Calculations on Fr3RbCu4 in Pmmm ((001) in-plane biaxial strain of +0.5%) with r²SCAN yield a mean atomic volume of 40 Å³/atom. Calculations on Cs2InBiI6 in R3 with HSE06 yield a mean atomic volume of 50 Å³/atom. When unstrained YAlO3 (P63/mmc) is measured, the volume is 12.34 Å³/atom (diffraction). Calculations on yttrium orthoaluminate in Pnma ((100) in-plane biaxial strain of +1%) with PET-OMat-S (machine-learned potential) yield a mean atomic volume of 11 Å³/atom. With MACE-MPA-0 (machine-learned potential), we obtain for lanthanum yttrium oxide in P3m1 a mean atomic volume of 15 Å³/atom.